Simulation summary

NaCuVN2 [P-4m2, no. 115] was studied in PET-OMat-S (machine-learned potential), where its bulk modulus equals 78 GPa.
PdNi3Ge2Si2 [Pm, no. 6] was studied in PET-OMat-S (machine-learned potential), where its bulk modulus equals 140 GPa.
Within r2SCAN, MoGeSi [I4mm] is found to have a bulk modulus of 195 GPa.
AgAlCl4 [P-42c, no. 112] was studied in PET-OMat-S (machine-learned potential), where its bulk modulus equals 7 GPa.
SnSiO4 [Cmmm] was studied in PBE, where its bulk modulus equals 210 GPa.
Within PET-OMat-S (machine-learned potential), Mg3PCl3 [Pm-3m] is found to have a bulk modulus of 54 GPa.
ordered RuGe0.5Si0.5 [P21/m, no. 11] was studied in PET-OMat-S (machine-learned potential), where its bulk modulus equals 193 GPa.
Within Stillinger-Weber (force field), CdHg2Se3 [C222, no. 21] is found to have a bulk modulus of 52 GPa.
When PbTe (Fm-3m) is measured, the bulk modulus is 42.6 GPa (single crystal, 200 K, from single-crystal elastic constants). rock-salt PbTe was studied in optB88-vdW, where its bulk modulus equals 42 GPa.
Ga5AlAs6 [Cm, no. 8] was studied in PET-OMat-S (machine-learned potential), where its bulk modulus equals 60 GPa.
Within PET-MAD-S 1.6 (machine-learned potential), LuAl3C3 [P63/mmc] (on the lattice of ScAl3C3) is found to have a bulk modulus of 177 GPa.
In experiments on Fe (Im-3m), the bulk modulus is 170 GPa (α). bcc Fe [Im-3m] was studied in PBEsol, where its bulk modulus equals 216 GPa.
Within optB88-vdW, α-MgCl2 [R-3m, no. 166] is found to have a bulk modulus of 24 GPa.
Within PBE, ordered Sn0.25Si0.75O2 [P2/m, no. 10] is found to have a bulk modulus of 243 GPa.
When ZnO (wurtzite, P63mc) is measured, the bulk modulus is 139 GPa. B3 ZnO was studied in r2SCAN, where its bulk modulus equals 149 GPa.
Be2Zn2SeSTe2 [P3m1] was studied in PET-OMat-S (machine-learned potential), where its bulk modulus equals 55 GPa.
Ru7Si4 [P-6m2, no. 187] was studied in MACE-MPA-0 (machine-learned potential), where its bulk modulus equals 252 GPa.
In the lab, ScSb (Fm-3m) shows a bulk modulus of 58 GPa (powder, synchrotron X-ray diffraction under pressure). B1 ScSb was studied in PBE, where its bulk modulus equals 66 GPa.
ZrSn3Se8 [R-3m] was studied in PET-OMat-S (machine-learned potential), where its bulk modulus equals 32 GPa.
Within MACE-MPA-0 (machine-learned potential), W2MoN3 [Amm2, no. 38] is found to have a bulk modulus of 455 GPa.
Al2AsBi [P3m1, no. 156] was studied in PET-OMat-S (machine-learned potential), where its bulk modulus equals 48 GPa.
Within PBE, Ga2PN [P-4m2, no. 115] is found to have a bulk modulus of 106 GPa.
SnSi5 [P3m1, no. 156] was studied in GFN1-xTB (tight binding), where its bulk modulus equals 76 GPa.
Fe3Ni3AlSb [Amm2] was studied in SevenNet-l3i5 (machine-learned potential), where its bulk modulus equals 159 GPa.